crystal  symmetry  functional  lowest optical-branch frequency at the BZ center (negative for an imaginary mode) [cm^-1]  orientationally averaged electronic relative permittivity ε_r,∞  orientation-averaged phonon thermal conductivity at 300 K [W/m-K]  basal-plane (⊥ c) lattice thermal conductivity at T = 300 K [W/m-K]  direction-averaged lattice contribution to the thermal conductivity at 300 K with every element isotopically pure [W/m-K]  long-wavelength refractive index n_∞ averaged over polarisation directions  experiment
InAl4N5  R3m  DFT-PBEsol  79.20  5.286  82.78  112.4  83.09  2.299  Al0.8In0.2N (alloy, P63mc): electronic permittivity 4.8 (film, along c, 300 K, spectroscopic ellipsometry)